Calculated properties

| Formula | Symmetry | System | Method | Remark | Average electron effective mass [m₀] | lab value |
|---|---|---|---|---|---|---|
| ordered Mg0.5Cd0.5Te | P-4m2, no. 115 | - | rSCAN | - | 0.15 | - |
| N2 O1 Si2 | Cmc2_1, no. 36 | - | DFT (PBE) | - | 0.48 | - |
| AlGaP2O8 | C2 | 2 + 2 superlattice | DFT (r2SCAN) | - | 0.62 | - |
| WMoSe4 | P-6m2 | - | PBE+D3(BJ) | - | 0.49 | - |
| F2 I2 Pb1 Sn1 | P4mm, no. 99 | - | rev-vdW-DF2 | - | 0.37 | - |
| Bi2 Ca1 Mg2 | P-3m1, no. 164 | - | WC | - | 0.04 | - |
| Ag1 Al1 S1 Se1 | I2_12_12_1, no. 24 | superlattice, 1/1 stacking | DFT (PBEsol) | - | 0.17 | - |
| Cl4 Hf1 | P2/c, no. 13 | - | r2SCAN+D3(BJ) | - | 2.54 | - |
| Ge1 Pt2 Si1 Ti2 | P-4m2, no. 115 | superlattice, 2/2 stacking | DFT (PBE) | doubtful | 0.54 | - |
| Br1 Cl2 I1 K4 | P2/m, no. 10 | superlattice, 1/1 stacking | DFT (PBEsol) | - | 0.38 | - |
| Li2TaNbO6 | R3 | 2 + 2 superlattice | GLLB-SC | doubtful | 1.66 | - |
| Al1 Ga1 In2 O6 | P-6m2, no. 187 | superlattice, 1/1 stacking | DFT (PBEsol) | - | 0.23 | - |
| ZnSnO2 | P4/nmm | 2 + 2 superlattice | PBE+D3(BJ) | - | 0.38 | - |
| Sr2MgZnF8 | P4/mmm | 2 + 2 superlattice | DFT (PBEsol) | - | 0.69 | - |
| Hf1 O3 Pb1 | P4mm, no. 99 | - | DFT (PBE) | - | 0.30 | - |
| S1 Se1 W1 | P-6m2, no. 187 | superlattice, 4/4 stacking | PBE+D3(BJ) | - | 0.56 | - |
| cubic SrZrO3 | - | - | DFT (PBEsol) | - | 0.49 | - |
| PbFCl-type BaFBr | - | - | PBE+SOC | - | 0.55 | - |
| calcite-type ZnCO3 | - | - | DFT (PBEsol) | - | 0.68 | - |
| Al2 As2 In2 P1 Sb1 | Pmm2, no. 25 | superlattice, 3/3 stacking | DFT (PBE) | doubtful: the gap is so narrow that the bands may be inverted | 0.05 | - |
| Cu2ScAlO4 | P-6m2 | 2 + 2 superlattice | DFT (PBEsol) | - | 0.66 | - |
| chalcopyrite ZnGeAs2 | I-42d, no. 122 | - | DFT (r2SCAN) | - | 0.04 | - |
| ordered InI0.5Br0.5 | Amm2, no. 38 | superlattice, 1/1 stacking | DFT (r2SCAN) | - | 0.25 | - |
| CaCl2-type CaBr2 | Pnnm, no. 58 | - | DFT (r2SCAN) | - | 0.80 | - |
| Pb2Cd2Se2TeS | Pc | 2 + 2 superlattice | DFT (PBEsol) | - | 0.19 | - |
| O6 Sr2 Ti1 Zr1 | P4/mmm, no. 123 | superlattice, 1/1 stacking | PW91 | doubtful | 0.68 | - |
| Mg1 Pb1 Se2 | P6_3mc, no. 186 | - | RPBE | - | 0.84 | - |
| cubic SrTiO3 | Pm-3m | - | DFT (PBEsol) | - | 0.54 | electron mass = 1.5 mₑ (a cyclotron mass, at a low temperature, by quantum oscillations, on electron-doped single crystals) |
| BaPBr | Cc | - | DFT (PBEsol) | doubtful: the gap is so narrow that the bands may be inverted | 0.26 | - |
| Br1 Cd2 Cl1 H2 O2 | P3m1, no. 156 | superlattice, 2/2 stacking | DFT (PBE) | - | 0.28 | - |
| Al1 Ga2 In1 P4 | Pm, no. 6 | - | DFT (r2SCAN) | - | 0.19 | - |
| K2 Pt1 Se2 | Immm, no. 71 | - | DFT (PBEsol) | - | 0.49 | - |